{"formula": "NiAg2Cu4", "sg": "R3m", "case": "at 5 GPa", "xc": "r²SCAN", "volumetric change [%]": -3.165}
{"formula": "CO2", "sg": "P42/mnm", "case": "at 4 GPa", "xc": "HSE06+D3", "hole eff. mass (directional harmonic avg.) [m₀]": 2.187, "optical transition energy (median) [eV]": 11.72}
{"formula": "Mg₂SnSi₂O₈", "sg": "C2/m", "xc": "SevenNet-0 (machine-learned potential)", "mean atomic volume [A^3/atom]": 10}
{"formula": "RhCd3Cu4", "sg": "I4/mmm", "xc": "MACE-MPA-0 (machine-learned potential)", "E_form [eV atom⁻¹]": 0.0}
{"formula": "C₁₈H₄Cl₄N₄S₄", "sg": "P1̄", "xc": "r2SCAN+D3(BJ)", "lattice parameter a [Å]": 6.091, "cell length b [Å]": 7.632, "lattice constant c [Å]": 10.29, "density ρ [g/cm³]": 1.976, "⟨dNN⟩ [Å]": 1.370, "expt.": "a = 6.1, b = 7.63, c = 10.25 Å (single crystal, single-crystal X-ray diffraction, on the paper's own axes)"}
{"formula": "CdGaSbS", "sg": "R3m", "case": "under biaxial strain of +3% in the (112̄0) plane", "xc": "r²SCAN", "mean atomic volume [A^3/atom]": 28}
{"formula": "VZrS2Se2", "sg": "P-3m1", "xc": "r²SCAN", "density of electronic states g(E) within roughly 0.2 eV on either side of the Fermi level [states/eV per atom]": 0.299, "spin polarization around the Fermi energy [%]": 78.11, "maximum site-projected spin moment [μ_B]": 1.379}
{"formula": "Ga₂AlSb₃", "sg": "F222", "xc": "PET-OMat-S (machine-learned potential)", "mean atomic volume [A^3/atom]": 24}
{"formula": "NiSe₂", "sg": "P3̄m1", "xc": "rVV10", "calculated bandgap [eV]": 0.0}
{"formula": "Hf₂CrSi₂", "sg": "C2/m", "case": "ferromagnetic order", "xc": "LDA", "remark": "doubtful: it includes the strain energy of another functional's geometry", "E_form [eV atom⁻¹]": -0.7}
{"formula": "Mg₂CuAlTe₄", "sg": "I4̄2m", "xc": "MACE-MPA-0 (machine-learned potential)", "mean atomic volume [A^3/atom]": 31}
{"formula": "C₃₀H₁₂S₄", "sg": "P1̄", "xc": "HSE06+D3(BJ)", "remark": "doubtful: it includes the strain energy of another functional's geometry", "E_form [eV atom⁻¹]": 0.1}